Computed values

MgTlCl3 [Pm-3m] by GGA-PBEsol => lowest optical-branch frequency at the BZ center (negative for an imaginary mode) 16.97 cm-1
KCuS [P63/mmc] by WC => calculated minimum direct energy gap 0.485 eV
MgTiF$_{6}$ (magnesium fluorotitanate) [C2/m, #12] by PET-MAD-S 1.6 (machine-learned potential) (remark: without LO-TO splitting) => highest Γ-point phonon frequency 649 cm-1
In6P3SbAs2 [C2/m] by GGA-PBEsol => bulk modulus B$_{0}$ 73 GPa
Na$_{2}$SnZrSe$_{4}$ [P2/m, #10] by M06-SX => calculated band gap E$_{g}$ 0.39 eV
beta-tellurium(VI) oxide, ε_[0001] = +1%, uniaxial by GGA-PBEsol => lowest optical-branch frequency at the BZ center (negative for an imaginary mode) 197.4 cm-1, average electronic part of the relative permittivity 5.390, static refractive index n(0) averaged over directions 2.322
Mg9InSn2 [P4/mmm] by r²SCAN => ΔE$_{f}$ -0.13 eV per atom
Ba2CaSbBr2Cl [P4/mmm], on the lattice of Sr2CaSbBr2Cl by HSE => calculated minimum direct energy gap 1.149 eV
Pt$_{7}$Pd [Fm$\bar{3}$m, #225] by GGA-PBEsol => modulus of rigidity (Hill average) 70.83 GPa, VRH-averaged elastic modulus E 195.9 GPa, C11 347.1 GPa, C12 245.3 GPa, C44 88.37 GPa, Poisson's ratio (Hill) 0.383
SiSSe [C2/m, #12], at a pressure of 4 GPa by HSE06+D3 => relative change in volume ΔV/V$_{0}$ -20.29 %
AgAlSe$_{2}$ (silver aluminum diselenide) [P$\bar{4}$m2, #115] by GGA-PBEsol => average volume per atom 24.1 A^3/atom [measured: AgAlSe2 (I-42d): volume = 23.83 Å³/atom (diffraction)]
ZrPtPdZn [Imm2] by r²SCAN => calculated band gap E$_{g}$ 0.00 eV
Y$_{2}$ScAlO$_{6}$ [R$\bar{3}$, #148] by GGA-PBEsol => C13 59.70 GPa, C33 244.0 GPa, C44 60.36 GPa, Poisson's ratio (Hill) 0.281, longitudinal acoustic velocity (polycrystalline average) 7.132 km s⁻¹, polycrystalline transverse sound velocity 3.935 km s⁻¹
YTlSe$_{3}$ [R3m, #160] by MACE-MPA-0+D3(BJ) (machine-learned potential) => modulus of rigidity (Hill average) 13.74 GPa, VRH-averaged elastic modulus E 36.71 GPa, C11 62.01 GPa, C12 29.02 GPa, C13 24.81 GPa, C33 56.23 GPa
NaZnSeH [R-3m] by LDA => calculated minimum direct energy gap 1.828 eV
Ti3Si4C7 [R3m], +2% biaxial strain in the (10-10) plane by GGA-PBEsol (remark: doubtful) => average electronic part of the relative permittivity 12.94, static refractive index n(0) averaged over directions 3.597